DFT results

Calculations on MnRbSb [No. 129] with rev-vdW-DF2 yield a largest local magnetic moment (spin contribution) of 3.779 Bohr magnetons, a magnetocrystalline anisotropy energy E_MCA (positive favors an easy axis) of 0.160 meV per atom, a volumetric magnetocrystalline anisotropy K_mc (positive for easy axis, negative for easy plane) of 0.851 MJ/m³ and a μ_orb of the most magnetic element of 0.049 Bohr magnetons. When it is measured, the ordered moment is 4.22 μB (for Mn, at 9.9 K, by neutron diffraction). With MS2, we obtain for Rh2MnS4 [No. 227] a largest local magnetic moment (spin contribution) of 4.091 Bohr magnetons. Calculations on ZrMnY2S6 [No. 146] (++− spin pattern) with DFT-LDA yield a largest local magnetic moment (spin contribution) of 4.178 Bohr magnetons and an energy relative to the ferromagnetically initialized state of -21.97 meV per Mn atom. With r2SCAN meta-GGA, we obtain for OsKBr6 [No. 166] (1 GPa) a largest local magnetic moment (spin contribution) of 2.055 Bohr magnetons. Calculations on SnHfFeLiO6 [No. 146] with DFT-LDA (remark: not the ground state) yield a largest local magnetic moment (spin contribution) of 3.756 Bohr magnetons. Calculations on WMoRb2Cl12 [No. 166] (ε_biax = +4.5% in the (0001) plane) with HSE06 hybrid DFT yield a largest local magnetic moment (spin contribution) of 0.875 Bohr magnetons. Calculations on Pd6Gd3Sb5 [No. 59] with PBE+U yield a largest local magnetic moment (spin contribution) of 6.940 Bohr magnetons. With DFT (PBEsol), we obtain for CuBa4O5 [No. 87] (constrained to the Ca4CuO5 lattice) a largest local magnetic moment (spin contribution) of 0.580 Bohr magnetons. With DFT-LDA, we obtain for CsYMnCl6 [P312] a largest local magnetic moment (spin contribution) of 4.303 Bohr magnetons. Calculations on Ba3Mn2O3S4 [P63] with HSE06 hybrid DFT yield a largest local magnetic moment (spin contribution) of 4.085 Bohr magnetons. With r2SCAN meta-GGA, we obtain for CsFeF6 [R-3m] a largest local magnetic moment (spin contribution) of 2.511 Bohr magnetons. With HSE06 hybrid DFT, we obtain for IrBaRb2O4 [No. 119] (constrained to the K2BaIrO4 lattice) a largest local magnetic moment (spin contribution) of 1.724 Bohr magnetons. Calculations on BiCrTe2 [No. 166] (4.5 GPa) with DFT (PBEsol) (remark: doubtful: a reported test of magnetic order or of stability may not show what is said of it) yield a largest local magnetic moment (spin contribution) of 2.557 Bohr magnetons. Calculations on TlMoOCl4 [No. 5] with r2SCAN50 yield a largest local magnetic moment (spin contribution) of 0.942 Bohr magnetons. With DFT (PBEsol), we obtain for PbNiK2O4 [No. 10] (AFM stacking of FM (010) layers) a largest local magnetic moment (spin contribution) of 1.532 Bohr magnetons and a total energy relative to the FM-initialised calculation of -7.71 meV per Ni atom. With HSEsol, we obtain for beta-oxygen (ε_biax = +2% in the (0001) plane) a largest local magnetic moment (spin contribution) of 0.830 Bohr magnetons. With B1WC, we obtain for Ba2VInAl2S8 [P-42m] (on the lattice of Sr2VInAl2S8) a largest local magnetic moment (spin contribution) of 1.867 Bohr magnetons. With DFT (PBEsol), we obtain for In2GaFe3 [No. 123] a largest local magnetic moment (spin contribution) of 2.124 Bohr magnetons, a μ_orb of the most magnetic element of 0.084 Bohr magnetons, a Hill shear modulus of 40.84 GPa, a Hill Young's modulus E_H of 110.1 GPa, an elastic constant C11 of 140.7 GPa and an elastic constant C12 of 116.9 GPa. Calculations on EuCuSF [P4/nmm] (+2% uniaxial strain along [001], other dimensions held) with TASK yield a largest local magnetic moment (spin contribution) of 6.591 Bohr magnetons. Calculations on RuSrTeO6 [No. 149] (ε_biax = -2.25% in the (0001) plane) with mTASK yield a largest local magnetic moment (spin contribution) of 1.598 Bohr magnetons. With DFT-LDA, we obtain for rhodochrosite (MnCO3) [R-3c] a largest local magnetic moment (spin contribution) of 4.504 Bohr magnetons. In experiments on MnCO3 (R-3c), the ordered moment is 5 μB (calcite, for Mn). Calculations on gadolinium stannate [No. 12] with HSE06 hybrid DFT yield a largest local magnetic moment (spin contribution) of 6.844 Bohr magnetons. Experiment gives Gd2Sn2O7 (pyrochlore, Fd-3m) an ordered moment of 6 μB (for Gd, 0.1 K, powder neutron diffraction). With HSE06 hybrid DFT, we obtain for CrVO2 [No. 166] (++− spin pattern) a largest local magnetic moment (spin contribution) of 3.603 Bohr magnetons. With AM05, we obtain for Co3RuGeSi3 [No. 146] (ε_biax = -3% in the (0001) plane) (remark: doubtful: the smearing may have much effect on the result) a largest local magnetic moment (spin contribution) of 0.001 Bohr magnetons.